triclinic C4Cl4S3 (P-1), at 3 GPa by r2SCAN+D3(BJ) → CBM effective mass 1.43 m₀
tetragonal Al5Ru2Ta (I4/mmm), at 6 GPa by DFT (PBEsol) → stiffness matrix element C33 234.3 GPa, stiffness matrix element C44 113.6 GPa, Hill-averaged Poisson ratio 0.269, v_L (polycrystal) 6.322 km/s, shear sound speed (polycrystalline) 3.555 km/s, Θ_D (elastic) 486.3 K
cubic CoH6LiNa2 (Fm-3m) by DFT-LDA → average volume per atom 8.1 Å^3/atom
trigonal ordered In0.625Ga0.375Se (P3m1), -1% uniaxial strain along [11-20] by HSE06@PBE → computed E_g^dir 1.175 eV
In3AlGaPAs4 (C2), -3% biaxial strain in the (100) plane by HSE06 hybrid DFT (remark: doubtful: the cell may not be fully relaxed) → computed VBM–CBM gap 1.26 eV
rhombohedral Rh (R-3m), at 3 GPa by MACE-MPA-0 (machine-learned potential) → average volume per atom 14.0 Å^3/atom [expt.: Rh (Fm-3m) at ambient pressure: volume = 13.75 Å³/atom (diffraction)]
tetragonal MnPtTiZn (I-4m2) by MACE-MPA-0 (machine-learned potential) (remark: doubtful) → Voigt–Reuss–Hill shear modulus 39.67 GPa, Young's modulus (Voigt–Reuss–Hill average) 109.9 GPa, highest zone-center phonon frequency of the computed cell 234.1 cm⁻¹, Hill-averaged Poisson ratio 0.385, v_L (polycrystal) 4.537 km/s, shear sound speed (polycrystalline) 1.963 km/s
orthorhombic MgO8SiZn5 (Immm) by TM → CBM effective mass 0.26 m₀
TlSbF4 (C2) by SevenNet-0 (machine-learned potential) (remark: doubtful: it relaxed to a cell whose proportions differ from the given one's by over 8%; without LO-TO splitting) → maximum zone-center phonon frequency (no LO-TO splitting) 465 cm⁻¹
O1-NiO2 (P-3m1), started as C2/m by GAM (remark: doubtful: it includes the strain energy of another functional's geometry) → energy per atom referenced to the P-3m1 structure -0.01 meV per atom
rhombohedral FSiSr (R-3m) by DFT-LDA → enthalpy of formation -2.45 eV atom⁻¹
CuPAsN (I212121) by r2SCAN meta-GGA → a 4.717 angstrom, unit-cell edge length b 5.757 angstrom, length of lattice vector c 8.597 angstrom, mass density 5.219 g cm⁻³, mean NN distance 1.987 angstrom
tetragonal AuGaTe2 (I-42d) by HSE06 hybrid DFT → enthalpy of formation -0.33 eV atom⁻¹
rhombohedral FeMn2MoO6 (R3) by DFT (PBEsol) (remark: doubtful: the run may have ended in a false, metastable or unconverged electronic or spin state) → magnetic moment per atom 0.98 μ_B/atom
rhombohedral Cd5S6SeZn2 (R3m), -3% uniaxial strain along [0001] by DFT (PBEsol) → CBM effective mass 0.12 m₀
B19 PtTi (Pmma), +2% biaxial strain in the (100) plane by WC → density of states within about 0.2 eV of the Fermi energy 1.112 states/eV per atom, average band velocity magnitude at E_F 2.878 10⁵ m/s
SrNiS2O (Cmcm) by DFT (PBEsol) → density of states within about 0.2 eV of the Fermi energy 0.573 states/eV per atom
tetragonal AgGaS2 by HSE06 hybrid DFT → CBM effective mass 0.19 m₀
monoclinic Mg2O7Ta2 (C2/m) by M05-2X → computed VBM–CBM gap 8.95 eV
defect chalcopyrite Ga2MnSe4 by DFT-LDA → largest local spin magnetic moment μ_spin 4.241 Bohr magnetons [expt.: ordered moment = 4.8 μB (for Mn, neutron powder diffraction at 4.2 and 3 K)]
hexagonal NiSe2 (P6_3mc) by rVV10 → average volume per atom 19.5 Å^3/atom [expt.: NiSe2 (Pa-3): volume = 17.67 Å³/atom (diffraction)]
rhombohedral F3In (R-3c), -2% biaxial strain in the (0001) plane by DFT (PBEsol) → computed VBM–CBM gap 4.19 eV [expt.: unstrained F3In (R-3c): band gap = 8.2 eV]
orthorhombic ordered Ge0.5Si0.5O2 (C222_1), +1% biaxial strain in the (010) plane by DFT (PBEsol) → lowest optical phonon frequency at Γ (imaginary shown as negative) 62.24 cm⁻¹, relative permittivity ε_r (electronic contribution, averaged over directions) 2.554, static refractive index n(0) averaged over directions 1.598
monoclinic LaLi2SSbTe3 (Pm) by PET-OMat-S+D3(BJ) (machine-learned potential) → average volume per atom 26.7 Å^3/atom